Computed values

formula	space group	case	expt.	functional	remark	result
monoclinic SnSiO₄	P2₁	pressurized to 3 GPa	-	RPBE+D3	-	hole effective mass (harmonic mean over directions) 4.438 m₀
cubic LiPtAl₂	Fm-3m	-	-	WC	without LO-TO splitting	highest-frequency Γ mode without LO–TO splitting 429 cm-1
Zr3S5Te	-	sheet	-	HSEsol	doubtful: the step to a band edge, which was taken from another method's bands, may not hold here	calculated minimum vertical band gap 0.749 eV
WMoS₄	-	2D form, in-plane uniaxial ε = +1%, ⊥ shortest lattice translation	-	GGA-PBEsol	-	cell parameter a 3.141 Å; length of lattice vector b 5.708 Å; average nearest-neighbour interatomic distance 2.402 Å; separation of the outermost nuclei along the surface normal 3.458 Å; minimum first-shell distance around Mo 2.374 Å; longest Mo bond length in the first coordination shell 2.757 Å
tetragonal Rb₂SrV₂O₇	I4/mmm	-	-	PBE+U	-	heat of formation -2.5 eV atom⁻¹
monoclinic TaNbN₂	Cm	-	-	GGA-PBEsol	without LO-TO splitting	highest-frequency Γ mode without LO–TO splitting 610 cm-1
hexagonal TiNbAlC	P-6m2	(0001) in-plane biaxial strain of -0.5%	-	GGA-PBE	-	density of states within about 0.2 eV of the Fermi energy 0.336 states/eV per atom
CsNiCl3-type cesium cadmium bromide	-	-	optical gap 4.1 eV (experimental value quoted from earlier work)	HSE06@PBE	-	calculated electronic band gap 4.0 eV